Crystal & Symmetry & Case & lab value & Functional & Atomic volume [Å^3/atom] \\
\hline
lanthanum monofluoride (LaF) & F4̄3m, cubic & - & - & r²SCAN & 24.7 \\
LiCuMgCrO₄ & P2/m, monoclinic & - & - & r2SCAN+U & 9.1 \\
NbMn₃Ru₅ & R3, rhombohedral & - & - & r²SCAN & 14.2 \\
Ag₂TeO₂ & P2₁, monoclinic & - & - & r2SCAN+rVV10 & 16.3 \\
NaLaAu₂As₂ & Pnnm, orthorhombic & - & - & r²SCAN & 23.1 \\
MgZnBeS₃ & Pmn2₁, orthorhombic & - & - & r2SCAN+rVV10 & 17.1 \\
Ti₂VCoZnSi & Pmmn, orthorhombic & - & - & r²SCAN & 13.9 \\
WBi & P3m1 & - & - & r2SCAN+rVV10 & 25.7 \\
HfC2O5 & P-1 & - & - & r2SCAN+rVV10 & 12.2 \\
ZnScO & P4/mmm, tetragonal & - & - & r²SCAN & 16.1 \\
ScTiPt₂ & C2, monoclinic & - & - & r²SCAN & 17.2 \\
GeV₂S₅ & C2, monoclinic & - & - & r2SCAN+rVV10 & 20.6 \\
Ru3Ir & P63/mmc & - & - & r²SCAN & 13.7 \\
FeScTaO5 & P4/nmm & - & - & r2SCAN+U & 16.0 \\
InSnSiN₃ & Pmn2₁, orthorhombic & - & - & r2SCAN+rVV10 & 14.3 \\
CuC₅ & P3̄m1, trigonal & - & - & r2SCAN+rVV10 & 9.2 \\
Mn₂NF & Pna2₁, orthorhombic & - & - & r²SCAN & 13.7 \\
Bi2Ga4O8(O2) & P21/c & - & - & HSE06+D3 & 12.4 \\
La₂MgPtSe₅ & P2₁/c, monoclinic & - & - & r2SCAN+rVV10 & 24.3 \\
La₂NbO₄ & I4̄m2, tetragonal & - & - & r²SCAN & 16.8 \\
LiAu3Al5 & Imm2 & - & - & r²SCAN & 18.1 \\
BiNb₂O₇ & P1, triclinic & - & - & r2SCAN+rVV10 & 12.5 \\
wurtzite indium monophosphide & - & - & InP (F-43m): volume = 25.03 Å³/atom (diffraction) & r2SCAN+rVV10 & 25.5 \\
MgSc₂SiO₆ & P1̄, triclinic & NM calculation & - & r2SCAN+U & 11.3 \\
Fe7B3 & P63mc & - & - & r²SCAN & 9.6 \\
ScAlP₂ & I4₁/amd, tetragonal & - & - & r2SCAN+rVV10 & 17.6 \\
Ti₃TaC & C2/m, monoclinic & - & - & r²SCAN & 15.1 \\
Ta₂₇Os₁₆C₂₆ & P3̄, trigonal & NM calculation & - & r²SCAN & 12.0 \\
Co₆RhPt & Fm3̄m, cubic & - & - & r²SCAN & 12.1 \\
YBeZrN₃ & Cmcm, orthorhombic & NM calculation & - & r²SCAN & 11.7 \\
LaMnRhO₄ & P1̄, triclinic & - & - & r2SCAN+U & 12.0 \\
CoGaB & Pmma, orthorhombic & - & - & r²SCAN & 11.2 \\